Computed values

GGA-PBEsol predicts that Sn2GeSi [P-4m2, No. 115] (+1.2% biaxial strain in the (001) plane) has a Debye temperature from elastic constants of 283.6 K. TPSS gives intermetallic NiCuAl2 [R3m, No. 160] a theoretical E_gap of 0.0 eV. GGA-PBEsol gives antifluorite lithium selenide [Fm-3m, No. 225] (+1.5% biaxial strain in the (001) plane) a me* of 0.38 m_0. PET-OMAD-S (machine-learned potential) predicts that B2 nickel monoaluminide has a B0 of 156 GPa. As measured, NiAl (Pm-3m) has a bulk modulus of 158 GPa. RPBE predicts that intermetallic LiMg [P4/mmm, No. 123] (1 + 1 superlattice) has a volume of 21 Å^3/atom. PET-OMAD-S (machine-learned potential) gives MgCdSe2 [R3m] (remark: without LO-TO splitting) a highest-frequency Γ mode without LO–TO splitting of 272 1/cm. r²SCAN predicts that AuCuIn [F-43m] (on the lattice of AuAgIn) has a density of states N(E) averaged over approximately EF ± 0.2 eV of 0.419 states/eV per atom and a mean Fermi velocity ⟨vF⟩ of 10.37 10⁵ m/s. PET-OMAD-S (machine-learned potential) gives zinc-blende ZnO a Hill-averaged shear modulus GH of 38.53 GPa, a VRH-averaged elastic modulus E of 106.1 GPa, a C11 of 169.4 GPa, a C12 of 129.8 GPa, a C44 of 59.96 GPa and an ω_max(Γ) of the simulation cell of 525.0 1/cm. When ZnO (P63mc) is measured, the Young's modulus is 123 GPa. When ZnO (hexagonal, P63mc) is measured, the shear modulus is 45 GPa (polycrystal, 293 K). GW (G₀W₀@PBE) predicts that silver aluminum sulfide [P3m1, No. 156] (+1.5% uniaxial strain along [0001]) has a theoretical minimum direct band gap of 2.733 eV. As measured, AgAlS2 (I-42d) has a band gap of 3.19 eV (the energy of the direct band-edge exciton, at 300 K, by thermoreflectance spectroscopy, on a single crystal). PBE0 predicts that antifluorite potassium oxide has a theoretical E_gap of 3.9 eV. GGA-PBE gives scandium indium nitride (ScInN2) [P-4m2, No. 115] (+1% biaxial strain in the (001) plane) a volume of 15 Å^3/atom. GLLB-SC predicts that magnesium metagermanate ilmenite (at 4 GPa) has a mh* (harmonic average over directions) of 2.477 m_0.